Computed values

formula  space group  system  theory  cell volume per atom [Å^3/atom]  measured
ordered In0.5Al0.5N  R-3m  -0.5% biaxial strain in the (0001) plane  PBEsol  10.3  -
TaAlO4  Cm  Cm order with 50% unlike pairs  r²SCAN  12.7  TaAlO4 (C2/m): volume = 11.73 Å³/atom (diffraction)
MoTaSe4  P-3m1  +1.5% biaxial strain in the (0001) plane  PBE+D3(BJ)  21.1  -
Ga3AlN2P2  Cmm2  +3.6% biaxial strain in the (001) plane  PBEsol+D3(BJ)  15.6  -
Sn2Zn3Pt3  Pmm2  -  MACE-MPA-0 (machine-learned potential)  17.2  -
Ru2Mg  Fd-3m  -  PBEsol  15.6  -
Au4PbSnP4  Amm2  -  PBE  21.4  -
Hg2SSe  P3m1  -2.25% biaxial strain in the (0001) plane  Stillinger-Weber (force field)  25.9  -
Mg2Sn2As3  R3m  -3% biaxial strain in the (10-10) plane  PET-OMAD-S (machine-learned potential)  22.1  -
FePt5  P-3m1  -  EAM (force field)  14.3  -
Nb5TaN6  P-6m2  +1.2% biaxial strain in the (0001) plane  PBE  10.9  -
B1 YAs  -  -  MACE-MPA-0 (machine-learned potential)  24.9  volume = 24.21 Å³/atom (diffraction)